DFT results

## RhPt5 (Cmmm), +1.5% biaxial strain in the (010) plane
HSE results
volume: 15.0 Å^3/atom

## LaAgIn2 (R3m, No. 160)
PET-OMAD-S (machine-learned potential) results
volume: 24.3 Å^3/atom

## BaSrGe4As4 (P2/m, No. 10)
rVV10 results
volume: 26.4 Å^3/atom

## RbAu3Se2 (P-3m1, No. 164)
SCAN results
volume: 28.9 Å^3/atom
experiment: volume = 28.17 Å³/atom (diffraction)

## IrAsTe (Pmn21, No. 31)
mBEEF results
volume: 20.0 Å^3/atom

## BSi2As (I-42d, No. 122)
GGA-PBEsol results
volume: 16.2 Å^3/atom

## Ca3SeC3 (Cmmm), +1.5% uniaxial strain along [010]
PBEsol+D4 results
volume: 20.5 Å^3/atom

## Rb2PdH6 (Fm-3m, No. 225)
GGA-PBEsol results
volume: 16.8 Å^3/atom